Within PBEsol, the $\mathrm{Co_{Ni}}$ defect (next to 4 In and 8 Ni) in InNi$_6$Fe [P4/mmm] (4.17% Co substitution) is found to have an a of 3.598 Å, a c-axis length of 7.120 Å, a mean distance between the dopant and its 12 nearest neighbours of 2.598 Å and a volume change per atom of -0.011 %.

ordered Mg$_{0.5}$Zn$_{0.5}$SiO$_3$ [C2/c] was studied in PBE (remark: doubtful: it includes the strain energy of another functional's geometry), where its energy of mixing ΔE$_{mix}$ (reference states: MgSiO$_3$ and ZnSiO$_3$, both in space group C2/c) equals -2.114 meV/atom.

Within PBEsol, ordered Mg$_{0.6}$Zn$_{0.4}$O(100) [C2/m] (4.3 Å slab) is found to have a surface formation energy of 2.61 J/m².

ordered CdTe$_{0.5}$Se$_{0.5}$ [P$\bar{4}$m2] was studied in PW91, where its volume per atom equals 32.5 A^3/atom.

A 2D sheet of SnPb$_3$O$_4$ [Pmm2] (1L) was studied in HSE06@PBE, where its calculated E$_g$^dir equals 3.359 eV.

VTa$_2$C$_3$ [Immm] was studied in PET-OMat-S (machine-learned potential), where its bulk elastic modulus equals 295 GPa.

ZnPtY$_2$(110) [P4/mmm] (12.6 Å slab) was studied in PBE, where its nearest-neighbor distance averaged over all atoms equals 2.958 Å, its geometric slab thickness excluding atomic radii equals 10.03 Å and its minimum interatomic distance equals 2.855 Å.

Within SevenNet-l3i5 (machine-learned potential), a neutral Ru interstitial in hcp Ru [P63/mmc] (36-atom cell, from the pure elements) is found to have a ΔE$_f$ of 7.18 eV.

Within r2SCAN+D3(BJ)-ATM, hexagonal La$_2$O$_3$ is found to have a formation energy from the elements of -3.72 eV atom⁻¹. In the lab, it shows a formation enthalpy of -1794.1 kJ/mol (298 K).

Within PBEsol, AlGa$_3$In$_2$Sb$_5$As [Cm] is found to have a formation energy from the elements of -0.10 eV atom⁻¹.

A neutral Mg vacancy (site 2 of 2) in Mg2GeSiO6 [R3] (40-atom cell) was studied in PBE, where its mean radial displacement of the defect's first coordination shell (positive outward) equals 0.084 Å and its max. displacement of host atoms equals 0.135 Å.

Au4Pb2As2PSb [Cm] was studied in PET-MAD-S 1.6 (machine-learned potential), where its volume per atom equals 25.4 A^3/atom.

Within PBE, the Mg$_\text{Li}$ defect (site 2 of 2) in CuAgLi$_{2}$H$_{4}$O$_{4}$ [No. 3] (1 of 4 replaced) is found to have a calculated maximum gap around the Fermi energy of 0.370 eV and a calculated HOMO-LUMO energy gap ΔE$_{HL}$ of 0.000 eV.

Within PBE, diamond-cubic Ge [Fd$\bar{3}$m] is found to have a volume per atom of 24.2 A^3/atom. When it is measured, the volume is 22.64 Å³/atom (298 K, diffraction).

Bi$_4$PO$_4$Cl [C2/m] was studied in PBEsol, where its formation energy from the elements equals -0.97 eV atom⁻¹.

W$_4$Ti(0001) [R$\bar{3}$m] (4.6 Å slab) was studied in PBEsol, where its mean density of states in a window of roughly ±0.2 eV centred on E$_F$ equals 1.342 states/eV per atom.

A (11$\bar{2}$0)-oriented film of YKF$_4$ (slab thickness of about 8 Å, surface indexed in the ordered cell) was studied in LDA, where its electron affinity (EA) equals 1.66 eV.

NbScO$_4$ [Pc] was studied in GW (G₀W₀@PBE), where its calculated band gap equals 4.04 eV. Experimentally, NbScO4 (monoclinic wolframite-type, P2/c) has a band gap of 4.8 eV (powder, UV-vis diffuse reflectance).

Within PBE, orthorhombic NiGe [Pnma] is found to have an a of 5.390 Å, a unit-cell parameter b of 3.484 Å, a c-axis length of 5.835 Å, a theoretical density of 7.960 g/cc, a nearest-neighbor distance averaged over all atoms of 2.352 Å and a minimum interatomic distance of 2.352 Å. As measured, it has a = 5.4, b = 3.45, c = 5.85 Å (powder, X-ray diffraction, on the paper's own axes).

Within MACE-MPA-0+D3(BJ) (machine-learned potential), the (001) surface of AlAs [Pa-3] (3.5 Å film) is found to have a surface formation energy of 0.67 J/m².

Within PBEsol, Cd substituting for In (site 1 of 2) in InGaPSb [Pm] (1 in 8) is found to have a substitution energy E$_{sub}$ of 0.23 eV.

Cr4Fe3RuN2 [I4/mmm] was studied in PBEsol (remark: doubtful), where its magnetization M equals 0.26 μ_B/atom.

Within WC, NiTaSi(110) [F$\bar{4}$3m] (7.9 Å slab) (remark: doubtful) is found to have a work function of 4.63 eV.

Within PBEsol, the $\mathrm{Zr_{La}}$ defect in LaB$_6$ [Pm$\bar{3}$m] (1/4 substitution) is found to have a substitution energy E$_{sub}$ of 3.15 eV.